Computed values

r²SCAN predicts that the tungsten titanium germanide WTiGe2 (Pmm2, orthorhombic) (-2.25% strain along the [001] axis, no transverse cell relaxation) has an average nearest-neighbor distance ⟨dNN⟩ of 2.643 Å, a d_min(W–first shell) of 2.636 Å and a d_max from W to its first coordination shell of 3.128 Å.

PBE predicts that the zirconium titanium molybdenum nitride ZrTiMoN3 (P3m1, trigonal) has a mean density of states in a window of roughly ±0.2 eV centred on EF of 0.489 states/eV per atom.

GFN1-xTB (tight binding) predicts that β-tin (I4_1/amd, tetragonal) (+2% (001) biaxial strain) (remark: without LO-TO splitting) has a maximum zone-center phonon frequency (no LO-TO splitting) of 192 cm-1. In the lab, unstrained Sn (beta-Sn, body-centred tetragonal, I41/amd) shows a highest zone-centre phonon of 125.1 cm⁻¹ (300 K, Raman scattering).

HSE06 gives ordered Mg0.25Cd0.75S0.5Se0.5 (Amm2, orthorhombic) (+2.4% biaxial strain parallel to (010), zero out-of-plane strain) a theoretical smallest direct gap of 2.039 eV.

PET-OMat-S (machine-learned potential) predicts that the neodymium cobalt boride NdCoB2 (Pmn2_1, orthorhombic) has a ΔHf of -0.22 eV per atom.

MACE-MPA-0 (machine-learned potential) gives GeWO5 (Pm, monoclinic) (remark: without LO-TO splitting) a maximum zone-center phonon frequency (no LO-TO splitting) of 863 cm-1.

MACE-MPA-0+D3(BJ) (machine-learned potential) predicts that AsTaO4 (Cmmm, orthorhombic) has a cell volume per atom of 12.3 Å3/atom.

PET-OMAD-S (machine-learned potential) gives Ti4CN3 (R-3m, rhombohedral) (-0.75% (0001) biaxial strain) a cell volume per atom of 9.3 Å3/atom.

PBEsol predicts that intermetallic CoAl3 (Pm-3m, cubic) has a unit cell dimension a of 3.760 Å, a calculated density of 4.369 g/cc, an average nearest-neighbor distance ⟨dNN⟩ of 2.659 Å, a d_min(Co–first shell) of 2.659 Å and a d_max from Co to its first coordination shell of 2.659 Å.

PBE gives SnO2 (P42/nmc) (on the lattice of ZrO2) a theoretical smallest direct gap of 0.622 eV. In the lab, unstrained SnO2 (P42/mnm) shows an optical gap of 3.63 eV (powder, diffuse reflectance).

PBEsol gives WMoO4 (P2/c) a ΔHf of -2.08 eV per atom.

r²SCAN predicts that cubic zirconium monoxide (remark: doubtful) has a mean density of states in a window of roughly ±0.2 eV centred on EF of 0.419 states/eV per atom.

PBE0@PBE predicts that α-Si3N4 (P31c) (-2.4% biaxial strain in the (0001) plane) has a theoretical smallest direct gap of 7.356 eV. In experiments on unstrained Si3N4 (P31c), the optical gap is 5.6 eV (powder, diffuse reflectance edge).

LDA predicts that MgGeN2 (P3m1) has a ΔHf of -0.66 eV per atom.

MACE-MPA-0 (machine-learned potential) gives the yttrium scandium indium nitride Y2Sc2InN5 (P1, triclinic) (ordering with P1 symmetry, 53% of pairs unlike) a ΔHf of -1.39 eV per atom.

PBE gives Mn7Pd4Cu17 (P4mm) a magnetization M of 0.16 μB/atom.